First-principles data

1. Bi2CuO4 (I4/mmm), (100) surface, 7.8 Å film: r²SCAN+SOC work function φ 5.1 eV; vs measured: Bi2CuO4 (P4/ncc): work function = 5.79 eV (film, UPS secondary-electron cutoff)
2. CuClI (P-1), (100) surface, film thickness 8.1 Å: DFT-PBEsol conduction band minimum below the vacuum level 6.0 eV
3. WPd2Pt6 (Immm): DFT-PBEsol DOS near EF (about ±0.4 eV) 0.861 states/eV per atom, E_mix (ref. WPt8 and WPd8, both I4/mmm) -10.83 meV atom⁻¹
4. YNiGe2 (Cmcm), (001) surface, film thickness 4.1 Å: DFT (LDA) theoretical bandgap 0.0 eV
5. ZrCo2Zn (Fm-3m), Mn substituting for Co, 1 in 16: DFT-PBEsol substitutional energy 1.0 eV
6. MgYAuCu, film, in (110) orientation,, thickness of about 7 Å, with substitution of the outermost Au by Ag: SCAN+rVV10 (remark: doubtful) DOS near EF (about ±0.2 eV) 0.475 states/eV per atom
7. D022 tantalum trialuminide, W-on-Ta substitution (WTa), 1/9 substitution: DFT-PBEsol DOS near EF (about ±0.4 eV) 0.215 states/eV per atom
8. Li2PbSnS2Se2 (C2), Sb-on-S substitution (SbS), 1/8 substitution: vdW-DF2 net μ_spin per cell 1 μ_B, maximum site-projected spin moment 0.575 μ_B
9. Sc3IrRhSn (I4/mmm): DFT-PBEsol DOS near EF (about ±0.4 eV) 0.503 states/eV per atom, E_mix (ref. Sc3Ir2Sn and Sc3Rh2Sn, both P4/mmm) -4.740 meV atom⁻¹
10. stishovite (silica) (P42/mnm), (100) surface, film thickness 10.5 Å: revTPSS theoretical bandgap 5.0 eV; vs measured: bulk SiO2 (P42/mnm): optical gap = 8.75 eV (single crystal, 290 K, optical absorption threshold)
11. ordered Sn0.75Ge0.25O2 (C222): HISS theoretical largest eigenvalue gap in the neighborhood of the Fermi level 4.382 eV, theoretical gap between the highest occupied and lowest unoccupied levels 4.382 eV
12. K2PbSSe (P21/m), (010) surface, 6.5 Å film: DFT-HSE06 conduction band minimum below the vacuum level 1.4 eV
13. Ag4SnSb (P4/mmm), (101) surface, 13.6 Å film: PET-OMat-S (machine-learned potential) surface energy γ 0.5 J m-2
14. ScZrGe (P4/nmm), (001) surface, film thickness 15.0 Å: DFT-r2SCAN work function φ 3.1 eV
15. LaCoBC (P4/nmm): PET-OMat-S (machine-learned potential) softest optical mode frequency at q = 0 (negative if unstable) 95.78 cm⁻¹
16. TiPd2Sn, (110) film, about 9 Å thick, with Fe for the outermost Pd: DFT-r2SCAN (remark: doubtful) theoretical bandgap 0.0 eV